DFT results

According to r2SCAN, harmonic, Ti₅Re₄Al [P4/mmm, tetragonal] has a lowest optical phonon at Γ (negative if imaginary) by r2SCAN of 58 cm⁻¹, a highest phonon at Γ without the LO shift by r2SCAN of 361 cm⁻¹, a lowest phonon among the waves that double the cell (negative if imaginary) by r2SCAN of 28 cm⁻¹, a most imaginary phonon (negative, or 0 if there is none) by r2SCAN of 0 cm⁻¹, a top of the phonon spectrum by r2SCAN of 384 cm⁻¹ and a mean phonon frequency by r2SCAN of 210 cm⁻¹.
At the DFT-r2SCAN level, the (132) surface of Ir2ZrSi [Cmcm] shows a work function of 4.34 eV.
According to r2SCAN+rVV10, ordered Sn₀.₁₂₅Ge₀.₈₇₅Te [R3m, rhombohedral] has a formation energy of -0.07 eV per atom.
When BaCu2O2 (I41/amd) is measured, the volume is 16.48 Å³/atom (diffraction). At the r2SCAN+U+rVV10 level, BaCu₂O₂ [I4₁/amd, tetragonal] shows a volume of 16.1 Å³ per atom.